crystal, space group, case, functional, remark, result, expt.
Ti2MoNi, Cmmm, -, r2SCAN+rVV10, -, atomic volume 14 A^3/atom, -
ScAgSn, F-43m, -, PET-OMat-S (machine-learned potential), -, atomic volume 23 A^3/atom, "ScAgSn (P-62m): volume 20.94 Å³/atom (293 K, diffraction)"
β-Ga2O3, -, -, vdW-DF3-opt1, -, atomic volume 11 A^3/atom, "volume 10.44 Å³/atom (273 K, diffraction)"
Cu3BiTe4, C2/m, -, HSE06 hybrid DFT, -, calculated E_g 0.0 eV, -
MgZrAuZn, F-43m, on the lattice of MgZrAuAg, PBEsol+SOC, without LO-TO splitting, highest phonon wavenumber at q = 0 (without LO–TO splitting) 235 cm⁻¹, -
NaIn3P2S2, P-4m2, -, DFT (PBEsol), without LO-TO splitting, highest phonon wavenumber at q = 0 (without LO–TO splitting) 334 cm⁻¹, -
enargite Cu3AsS4, -, "(100) biaxial strain, ε = +0.5%", MACE-MPA-0 (machine-learned potential), without LO-TO splitting, highest phonon wavenumber at q = 0 (without LO–TO splitting) 292 cm⁻¹, -
TaTi3Mo4, Pmmm, -, DFT (PBEsol), -, K_0 198 GPa, -
ordered W0.5Mo0.5S2, P-6m2, "ε_[11-20] = -3%, uniaxial", rev-vdW-DF2, -, atomic volume 18 A^3/atom, -
Mg4S2SeTe, Pm, -, DFT (PBEsol), -, ΔE_f -1.2 eV per atom, -
CaNb2O6, C2/m, -, r2SCAN meta-GGA, doubtful, harmonic average of the effective mass of holes over crystal directions 1.494 m₀, -
MgBiSbF8, Cm, -, HSE06+D3(BJ), doubtful, harmonic average of the effective mass of holes over crystal directions 2.094 m₀, -
RbCaAuS2, Cmme, -, DFT (PBEsol), -, ΔE_f -1.2 eV per atom, -
Cs2AlGaF8, I4/mmm, -, PET-MAD-S 1.6+D3(BJ) (machine-learned potential), -, ΔE_f -3.4 eV per atom, -
TiNbRu3Ag, Amm2, -, SCAN, doubtful: it includes the strain energy of another functional's geometry, ΔE_f -0.2 eV per atom, -
Ca4Sn3As5, Cm, -, r2SCAN+SOC, -, atomic volume 25 A^3/atom, -
In3Al2As3Sb2, R3m, -, HSE06 hybrid DFT, -, ΔE_f -0.3 eV per atom, -
AlRu2B2, P4/mbm, -, HSE03, without LO-TO splitting, highest phonon wavenumber at q = 0 (without LO–TO splitting) 630 cm⁻¹, -
LaCoP, I41md, +1.6% biaxial strain in the (001) plane, r2SCAN+SOC, -, atomic volume 19 A^3/atom, -
rhombohedral BiAlO3, R3c, -, RPA@r2SCAN, -, ΔE_f -2.3 eV per atom, -
SrCaTe2, R-3m, -, PET-OMat-S (machine-learned potential), -, ΔE relative to P4/mmm -13.62 meV atom⁻¹, -
Fe2BiSbO8, Immm, "ε_[100] = +1.6%, uniaxial", r2SCAN+rVV10, -, calculated E_g (direct) 0.920 eV, -
TiMo5, Cmmm, -, MS-PBEl, -, mean density of states in a window of roughly ±0.2 eV centred on E_F 0.455 states/eV per atom, -
HfWSe2Te2, P-6m2, in the unit cell of VWSe2Te2, rVV10, without LO-TO splitting, highest phonon wavenumber at q = 0 (without LO–TO splitting) 273 cm⁻¹, -